Calculated properties

| compound | symmetry | system | functional | remark | average electron effective mass [m0] | lab value |
|---|---|---|---|---|---|---|
| AlBaGeH | P3m1, no. 156 | - | r²SCAN | - | 0.46 | - |
| diamond (carbon) | - | -2% isotropic strain within the (001) plane | DFT-LDA | - | 0.40 | unstrained C (diamond, Fd-3m): electron mass 0.386 m_e (single crystal, conductivity, time-resolved cyclotron resonance) |
| ZnS (zinc sulfide) | F4̄3m, no. 216 | using the ZnSe cell parameters | GGA-PBE | - | 0.13 | unstrained ZnS (cubic, F-43m): electron mass 0.34 m_e |
| wurtzite boron phosphide | - | ε_biax = +2.4% in the (112̄0) plane, all other strains zero | GGA-PBEsol | - | 0.35 | unstrained BP (zincblende, F-43m): electron mass 0.67 m_e (300 K) |
| wurtzite silicon carbide | - | shear strain of +1.5% between the [0001] and [112̄0] directions | RPBE | - | 0.37 | unstrained SiC (α, wurtzite, P63mc): electron mass 0.6 m_e |
| zincblende zinc telluride | - | -0.5% isotropic strain within the (001) plane | GGA-PBEsol | - | 0.09 | unstrained ZnTe (F-43m): electron mass 0.12 m_e (average weighted mass) |
| InGaAlP3 | P3m1 | - | LAK | - | 0.19 | - |
| MgGeN₂ (magnesium germanium nitride) | R3̄m, no. 166 | -1.5% isotropic strain within the (0001) plane | GGA-PBEsol | - | 0.39 | - |
| zincblende cadmium selenide | - | - | WC | - | 0.04 | CdSe (F-43m): electron mass 0.119 m_e (film, doped, 10.5 nm, 4.2 K, cyclotron resonance) |
| B₂PSb | P4̄m2, no. 115 | - | GGA-PBEsol | - | 0.30 | - |
| AlBNP | P3m1, no. 156 | +1% uniaxial deformation along [112̄0], cell otherwise fixed | GGA-PBEsol | doubtful | 0.42 | - |
| rocksalt silver chloride | - | - | GGA-PBEsol | - | 0.25 | electron mass 0.43 m_e |